| compound | space group | system | theory | calculated smallest direct gap [eV] | observed |
|---|---|---|---|---|---|
| HfSSe | P3m1 | sheet, 2 layers | HSE06@PBE | 2.538 | - |
| rutile stannic oxide(100) slab | No. 136 | thickness t = 9.5 Å | PBE+D3 | 1.150 | bulk SnO2 (P42/mnm): band gap 3.5 eV (approximate) |
| Ge2SbBiSe5 | No. 156 | - | HSE06 | 0.570 | - |
| ordered Mg0.2Zn0.8O(110) slab | No. 139 | thickness t = 4.3 Å | PBEsol | 1.687 | Mg0.2Zn0.8O (alloy, Fm-3m): smallest direct gap 4.73 eV (film, abstract says band gap) |
| AlInN2 | R-3m | - | HSE06 | 3.760 | Al0.5In0.5N (alloy, wurtzite, P63mc): optical gap 2.56 eV (film, sputtered on sapphire, degenerate n-type 10^20-10^21 cm-3, Burstein-Moss shifted) |
| CdHgSSe | P3m1 | - | SCAN | 0.165 | - |
| Ga5AsSb4 | Cm | - | r2SCAN+rVV10 | 0.379 | GaAs0.2Sb0.8 (alloy, F-43m): band gap 0.68 eV (polycrystal, 300 K, optical) |
| BaSeS(010) slab | No. 9 | thickness t = 4.8 Å | PBE+D3(BJ) | 1.598 | - |
| ordered CsIn0.5Al0.5Br2Cl | No. 139 | - | WC | 2.600 | - |
| BiSbSe3 | No. 160 | 2D form, layer count 3 | r2SCAN+D4 | 0.415 | - |
| ordered In0.5Ga0.5Sb(11-20) slab | No. 156 | thickness t = 6.8 Å | PBE+D3 | 0.971 | bulk In0.5Ga0.5Sb (alloy, F-43m): band gap 0.43 eV |
| Ta2O5 | Cmmm | - | PBE0@PBE | 5.207 | Ta2O5 (Amm2): band gap 4.0 eV (powder, diffuse reflectance) |